{"compound": "Cd1 F6 Pb1", "space_group": "R-3, #148", "system": "+3% equibiaxial strain in (0001)", "method": "DFT-r2SCAN", "remark": "doubtful", "a [Å]": 5.471, "out-of-plane strain ε⊥ for the (0001) orientation [%]": -2.229}
{"compound": "BaSrTe2", "space_group": "P4/mmm", "method": "DFT-r2SCAN", "a [Å]": 4.881, "c [Å]": 6.901, "D_calc [g/cm3]": 4.850, "average nearest-neighbor distance ⟨dNN⟩ [Å]": 3.451, "minimum Sr–neighbor distance d_min [Å]": 3.451}
{"compound": "Al2 Ga1 N1 P2", "space_group": "P3m1, #156", "system": "+1% equibiaxial strain in (0001)", "method": "DFT-HSE06", "a [Å]": 3.636, "D_calc [g/cm3]": 3.225, "average nearest-neighbor distance ⟨dNN⟩ [Å]": 2.159, "smallest first-neighbour distance of gallium [Å]": 1.967, "longest Ga–neighbour distance in the first coordination sphere [Å]": 1.967}
{"compound": "Ba2 O6 Sn1 Ti1", "space_group": "Amm2, #38", "method": "DFT-HSE06", "a [Å]": 8.044, "b lattice parameter [Å]": 5.786, "c [Å]": 5.816, "D_calc [g/cm3]": 6.591, "average nearest-neighbor distance ⟨dNN⟩ [Å]": 2.118}
{"compound": "Cu1 Na1 S1", "space_group": "P6₃/mmc, #194", "method": "DFT-HSE06", "a [Å]": 3.940, "c [Å]": 8.054, "D_calc [g/cm3]": 3.638, "average nearest-neighbor distance ⟨dNN⟩ [Å]": 2.529, "average distance from Na to its 12 nearest neighbors [Å]": 3.038}
{"compound": "Ba3 O7 Sr4", "space_group": "Immm, #71", "method": "DFT-r2SCAN", "a [Å]": 3.763, "b lattice parameter [Å]": 5.337, "c [Å]": 26.47, "D_calc [g/cm3]": 5.465, "average nearest-neighbor distance ⟨dNN⟩ [Å]": 2.609}
{"compound": "HfNi5", "space_group": "Cmmm", "system": "-3% biaxial strain in the (100) plane", "method": "DFT-r2SCAN", "a [Å]": 3.776, "b lattice parameter [Å]": 10.39, "c [Å]": 3.544, "D_calc [g/cm3]": 11.28, "average nearest-neighbor distance ⟨dNN⟩ [Å]": 2.429, "smallest first-neighbour distance of hafnium [Å]": 2.545}
{"compound": "Au2 Nb1", "space_group": "P6/mmm, #191", "method": "DFT-r2SCAN", "a [Å]": 4.662, "c [Å]": 2.743, "D_calc [g/cm3]": 15.66, "average nearest-neighbor distance ⟨dNN⟩ [Å]": 2.709, "smallest first-neighbour distance of niobium [Å]": 2.743, "longest Nb–neighbour distance in the first coordination sphere [Å]": 3.021, "experiment": "a = 4.63, c = 2.73 Å (diffraction)"}